Computed values

Q: What does DFT (PBEsol) give for β-tin(IV) nitride?
A: The cell volume per atom is 16.6 Å^3/atom.

Task: estimate the DFT (LDA) result for a freestanding sheet of Bi1 Sb1 Te3.
Answer: theoretical energy band gap 0.80 eV

Q: What does PET-OMat-S (machine-learned potential) give for InBNAs (P3m1)?
A: The formation energy per atom is -0.07 eV atom⁻¹.

Task: estimate the hybrid DFT (HSE06) result for a freestanding sheet of ordered WTe1.5S0.5 (remark: doubtful).
Answer: electron affinity (EA) 3.71 eV

Q: What does HSE06@PBE give for Zn2HfSnO6 (R3)?
A: The theoretical energy band gap is 4.57 eV.

Q: What does PW91 give for Fe1 Mn1 Ni3 Pt3 (P4mm)?
A: The DOS near E_F (about ±0.2 eV) is 0.765 states/eV per atom, the degree of spin polarisation around E_F is -26.17 % and the largest on-site spin moment is 3.383 μB.

Q: What does MACE-MPA-0 (machine-learned potential) give for ordered K0.5Rb0.5Au (Fm-3m) (under biaxial strain of -2.4% in the (001) plane)?
A: The min. optical phonon freq. at Γ (imag. as negative) is 23.56 cm^-1.

Q: What does GW (G₀W₀@PBEsol) give for matlockite-type BaFCl (P4/nmm)?
A: The theoretical energy band gap is 7.92 eV.

Q: What does DFT (PBE) give for rubidium hydroxide (Cmcm) (under biaxial strain of +1% in the (001) plane) (remark: without LO-TO splitting)?
A: The highest optical phonon frequency at Γ is 3702 cm^-1.

Task: estimate the DFT (r2SCAN) result for fluorite-type ScH2 (Fm-3m) (remark: without LO-TO splitting).
Answer: highest optical phonon frequency at Γ 1226 cm^-1

Q: What does SCAN give for sodium hexafluorogallate (Fm-3m) (remark: doubtful)?
A: The directionally averaged hole effective mass (harmonic mean) is 3.217 m_0.

Q: What does revPBE give for C1 Cd2 K4 S2 (P4/mmm) (2 GPa)?
A: The cell volume per atom is 26.8 Å^3/atom.

Task: estimate the DFT (PBEsol) result for SiGe (P3m1) (+1.2% biaxial strain in the (0001) plane).
Answer: length of lattice vector a 3.976 Å, lattice constant c 9.580 Å, theoretical density 3.825 g/cm3, nearest-neighbor distance averaged over all atoms 2.407 Å, d_min(Si–first shell) 2.401 Å and longest Si bond length in the first coordination shell 2.426 Å

Q: What does DFT (PBEsol) give for ordered Y3Sc0.5Ga0.5N4 (C2/m) (+3% strain applied along the [010] axis)?
A: The strain-induced change in total energy is 9.199 meV atom⁻¹ and the uniaxial stress (+ tensile, − compressive) is 7.136 GPa.

Q: What does DFT (PBE) give for Ni7 Pd1 Si8 (Pm) (under biaxial strain of -0.5% in the (010) plane)?
A: The length of lattice vector a is 5.669 Å, the b-axis length is 3.380 Å, the lattice constant c is 10.48 Å, the theoretical density is 6.132 g/cm3, the nearest-neighbor distance averaged over all atoms is 2.303 Å and the d_min(Si–first shell) is 2.251 Å.

Task: estimate the PET-OMAD-S (machine-learned potential) result for B2 TiRu (Pm-3m) (-0.8% biaxial strain in the (001) plane) (remark: without LO-TO splitting).
Answer: highest optical phonon frequency at Γ 223 cm^-1

Task: estimate the DFT (PBE) result for Hf1 Mo1 N2 (Imm2).
Answer: DOS near E_F (about ±0.2 eV) 0.369 states/eV per atom

Q: What does PW91 give for Hf1 N2 W1 (P-6m2) (under biaxial strain of -1.2% in the (0001) plane)?
A: The theoretical energy band gap is 0.00 eV.

Q: What does MACE-MPA-0 (machine-learned potential) give for ordered Ga0.5Al0.5P0.5Sb0.5 (R3m)?
A: The min. optical phonon freq. at Γ (imag. as negative) is 70.62 cm^-1.

Q: What does GLLB-SC give for O6 Si2 Ti1 (C222)?
A: The theoretical smallest valence-to-conduction band gap at the same k-point is 6.848 eV.

Q: What does GW (G₀W₀@PBE) give for rock-salt sodium iodide?
A: The theoretical smallest valence-to-conduction band gap at the same k-point is 5.637 eV.
In the lab, it shows a band gap of 5.9 eV.

Q: What does MACE-MPA-0 (machine-learned potential) give for HgNb2 (P63/mmc)?
A: The elastic tensor component C44 is 33.27 GPa.

Task: estimate the DFT (r2SCAN) result for hexagonal-diamond Ge (P63/mmc) (at 3 GPa) (remark: without LO-TO splitting).
Answer: highest optical phonon frequency at Γ 311 cm^-1
As measured, Ge (4-layer polytype, P63/mmc) at ambient pressure has a highest zone-centre phonon of 299 cm⁻¹ (powder, Raman).

Q: What does PBE+D3(BJ) give for ordered ZnS0.5Se0.5 (R3m)?
A: The cell volume per atom is 21.0 Å^3/atom.